Dy2CdTe4 in No. 227 was studied in r2SCAN+rVV10 (remark: 4f moments left out), where its total magnetic moment per atom equals 0.00 μ_B/atom.

dicalcium germanate in No. 62 was studied in r²SCAN (remark: without LO-TO splitting), where its highest-frequency Γ mode without LO–TO splitting equals 743 cm-1.

Within r²SCAN, In2TeS4 in No. 87 is found to have an enthalpy of formation of -0.51 eV atom⁻¹.

HfBi in Cmcm was studied in r2SCAN, with independent particles, where its imaginary part of the film's refractive index at 193 nm equals 2.71, its 193 nm refractive index (RI) of the film equals 1.42 and its thickness for OD 3 at 193 nm equals 40 nm.

Within r²SCAN, HfRh3Ge2 in No. 194 is found to have a G of 76 GPa and an elastic modulus (E) of 204 GPa.

Within strained cells' levels (r2SCAN, without spin-orbit coupling), Zn2TeS in I-42d (temperature: 600, bands: hse06, carriers: holes, doping: 19) is found to have a hole deformation potential of 2.0 eV.

ZrGeO3 in R-3 was studied in r2SCAN+U+rVV10, where its cell volume per atom equals 15.6 A^3/atom.

Mg2OSe in No. 59 was studied in r²SCAN, where its enthalpy of formation equals -2.15 eV atom⁻¹.

Within r²SCAN, Ta2ZnGa2Al3 in No. 115 is found to have a B0 of 141 GPa.

a (21-30)-oriented BaPb3O4 surface in No. 190 was studied in r²SCAN, where its specific surface energy equals 0.43 J/m^2.

AlTiN2 in No. 123 was studied in r2SCAN+DMFT at 600 K with no U on the anions, where its reflectivity at 5000 nm (DMFT) equals 97 % and its computed paramagnetic-state gap in the dynamical mean-field theory calculation of optical properties equals 0.0 eV.

Within r²SCAN, In2S3 in R-3c is found to have a B0 of 83 GPa. In the lab, In2S3 (I41/amd) shows a bulk modulus of 57 GPa (powder, 300 K, synchrotron X-ray diffraction in a diamond anvil cell).

La4As3S in No. 65 was studied in r2SCAN+rVV10, where its B0 equals 75 GPa.

Within r²SCAN, LiSbS2 in No. 148 is found to have a computed EP at the smallest direct gap of 0.29 eV.

Within AMSET (on r2SCAN's bands), CaGa2I6 in No. 146 is found to have a μe in the photodiode of 7.6 cm² V⁻¹ s⁻¹ and a hole mobility in the photodiode of 1.9 cm² V⁻¹ s⁻¹.

La2Zn3Al6 in No. 189 was studied in r²SCAN, where its product λ⟨ω²⟩ of EPC constant and mean square phonon frequency in r2SCAN, with any SOC correction equals 138 meV² and its logarithmic average phonon frequency ω_log in r2SCAN, including any spin-orbit correction equals 18.8 meV.

Within r²SCAN, Ca2Ir2Si2B in C2/m is found to have a mass per unit volume of 7.13 g/cm³, a decomposition energy (negative if stable) of -12 meV per atom, a cohesive energy of 5.71 eV atom⁻¹ and a total DOS at the Fermi energy of 0.21 per eV per atom.

Within HSE06 with spin-orbit coupling where it matters, averaged at 300 K, over all directions, AlGeP in No. 156 is found to have an average effective mass of holes with the HSE06 hybrid functional of 0.29 m_e.

V3Mo2Ru in No. 65 was studied in anisotropic Eliashberg theory in r2SCAN, where its superconducting transition temperature from anisotropic Eliashberg theory in r2SCAN, including any correction for spin-orbit coupling equals 0.0 K.

Ti5Al2CN2 in R3m was studied in r²SCAN, where its mass per unit volume equals 4.40 g/cm³, its decomposition energy (negative if stable) equals 3 meV per atom, its cohesive energy equals 6.02 eV atom⁻¹ and its total DOS at the Fermi energy equals 0.46 per eV per atom.

Within r²SCAN, the (021) surface of TiW2Ge6 in C222 is found to have a specific surface energy of 1.25 J/m^2.

Within r²SCAN, Ca4PBr5 in No. 12 is found to have a mass per unit volume of 3.19 g/cm³, a decomposition energy (negative if stable) of 2 meV per atom and a cohesive energy of 3.97 eV atom⁻¹.

Zn3In2Te6 in No. 8 was studied in HSE06, where its computed Eg equals 1.52 eV.

Y2PtSe in No. 63 was studied in HSE06, where its computed Eg equals 0.00 eV.